First-principles data

In3GaTe2Se2 (space group R3m)
functional: PET-MAD-S 1.6+D3(BJ) (machine-learned potential)
GH: 15.45 GPa
Young's modulus E in the Hill approximation: 39.07 GPa
C11: 65.40 GPa
C12: 21.03 GPa
C13: 12.94 GPa
C33: 36.96 GPa

trigonal YScAu2Ge2 (space group P3m1, No. 156), (0001) plane strained biaxially by -0.8%
functional: rev-vdW-DF2
mean atomic volume: 19.6 Å³/atom

Mg5CdZn2O8 (space group P4/mmm), at 5 GPa
functional: HSE06
calculated minimum direct energy gap: 4.456 eV

orthorhombic Gd3Pd2Rh4In3 (space group Imm2, No. 44)
functional: HSE06
mean atomic volume: 18.8 Å³/atom

trigonal RbScMgBr6 (space group P312, No. 149)
functional: r²SCAN
heat of formation: -2.03 eV atom⁻¹

tetragonal LaGaAl3 (space group I4mm, No. 107)
functional: PBEsol
electron-phonon resistivity at 300 K: 18.4 μΩ-cm

TaNbIn (space group I4mm)
functional: PBEsol
mean atomic volume: 18.8 Å³/atom

tetragonal ScTiZn (space group P4/nmm, No. 129)
functional: PBEsol+DMFT
largest lasting magnetic moment of any d shell in the paramagnetic regime: 0.123 Bohr magnetons
maximum equal-time d-shell moment: 1.697 Bohr magnetons
quasiparticle mass enhancement: 1.062

trigonal ordered Na0.5Li0.5BeSb (space group P-3m1, No. 164)
functional: MACE-MPA-0 (machine-learned potential)
remark: without LO-TO splitting
highest-frequency Γ mode without LO–TO splitting: 427 1/cm

orthorhombic iron tetrafluoride (FeF4) (space group Cmmm, No. 65), under uniaxial strain of +1.5% in the [100] direction
functional: HSE06
remark: not the ground state
calculated VBM–CBM gap: 2.69 eV

Mg6TaNbN6 (space group Amm2)
functional: LDA+SOC
mean atomic volume: 12.6 Å³/atom

monoclinic WAlSe4 (space group C2/m, No. 12)
functional: HSE06
mean atomic volume: 21.5 Å³/atom

cubic SiC2N4 (space group Pn-3m, No. 224)
functional: PBEsol
lowest zone-center optical phonon frequency (negative if imaginary): -31.76 1/cm

SnC (space group P42/mnm)
functional: r2SCAN+D3(BJ)-ATM
remark: without LO-TO splitting
highest-frequency Γ mode without LO–TO splitting: 702 1/cm

tetragonal Ti2IrSi3 (space group P4/mmm, No. 123)
functional: r²SCAN
heat of formation: -0.49 eV atom⁻¹

monoclinic Ca3MgPSbI2 (space group Pm, No. 6), using the Ca3MgPAsI2 cell parameters
functional: DSH
calculated minimum direct energy gap: 1.702 eV

Z-phase NbCrN, under uniaxial strain of -2% in the [001] direction
functional: MACE-MPA-0 (machine-learned potential)
mean atomic volume: 11.2 Å³/atom
experiment: unstrained NbCrN (P4/nmm): volume = 11.36 Å³/atom (diffraction)

tetragonal SrZnPdGe2 (space group I-4m2, No. 119), using the SrMgPdGe2 cell parameters
functional: WC
average DOS within approximately ±0.2 eV of the Fermi level: 0.375 states/eV per atom

tetragonal ordered Mg0.5Cd0.5PbP2 (space group I-4, No. 82)
functional: r²SCAN
mean atomic volume: 26.8 Å³/atom

orthorhombic silicon disulfide (SiS2) (space group Pna21, No. 33)
functional: LDA
mean atomic volume: 20.3 Å³/atom
experiment: SiS2 (I-42d): volume = 21.34 Å³/atom (diffraction)

tetragonal In2PdNi (space group P4/mmm, No. 123), +6.75% shear, axes [001] and [100]
functional: PET-OMat-S (machine-learned potential)
remark: without LO-TO splitting
highest-frequency Γ mode without LO–TO splitting: 198 1/cm

hexagonal Ca2AuCuP2 (space group P-6m2, No. 187), (10-10) plane strained biaxially by +0.5%
functional: r²SCAN
average DOS within approximately ±0.2 eV of the Fermi level: 0.179 states/eV per atom
ΔE vs. the undeformed cell: 0.429 meV per atom
avg. in-plane stress (+ = tension): 0.701 GPa

ScAuCu (space group Cmcm), on the lattice of ScNiCu
functional: r2SCAN+rVV10
average DOS within approximately ±0.2 eV of the Fermi level: 0.454 states/eV per atom

monoclinic NaLi2V3O6 (space group Cm, No. 8), using the NaLi2Nb3O6 cell parameters
functional: PET-OMAD-S (machine-learned potential)
remark: without LO-TO splitting
highest-frequency Γ mode without LO–TO splitting: 610 1/cm

rhombohedral ZnSnPAs (space group R3m, No. 160)
functional: HSE06
remark: without LO-TO splitting
highest-frequency Γ mode without LO–TO splitting: 337 1/cm

tetragonal Hf2Mn (space group I4/mmm, No. 139), using the Ta2Mn cell parameters
functional: PBEsol
calculated VBM–CBM gap: 0.00 eV

cubic copper(I) tetracyanoborate (CuBC4N4) (space group P-43m, No. 215), under uniaxial strain of -4.5% in the [001] direction
functional: BLYP
remark: without LO-TO splitting
highest-frequency Γ mode without LO–TO splitting: 2275 1/cm

VNi2Sn (space group Fm-3m), on the lattice of NbNi2Sn
functional: HSE06
lowest zone-center optical phonon frequency (negative if imaginary): -107.4 1/cm

monoclinic ordered LaAl0.25Ga0.75 (space group Cm, No. 8), (001) plane strained biaxially by +2%
functional: PBEsol
calculated VBM–CBM gap: 0.00 eV

BeHg3S4 (space group P-43m)
functional: rSCAN
orientationally averaged effective hole mass (harmonic average): 0.881 mₑ

trigonal strontium metatantalate (SrTa2O6) (space group P-31m, No. 162)
functional: MS0
mean atomic volume: 14.5 Å³/atom
experiment: SrTa2O6 (Pnma): volume = 13.12 Å³/atom (diffraction)

tetragonal Sc2PdZn (space group P4/mmm, No. 123)
functional: PBEsol
mean atomic volume: 17.7 Å³/atom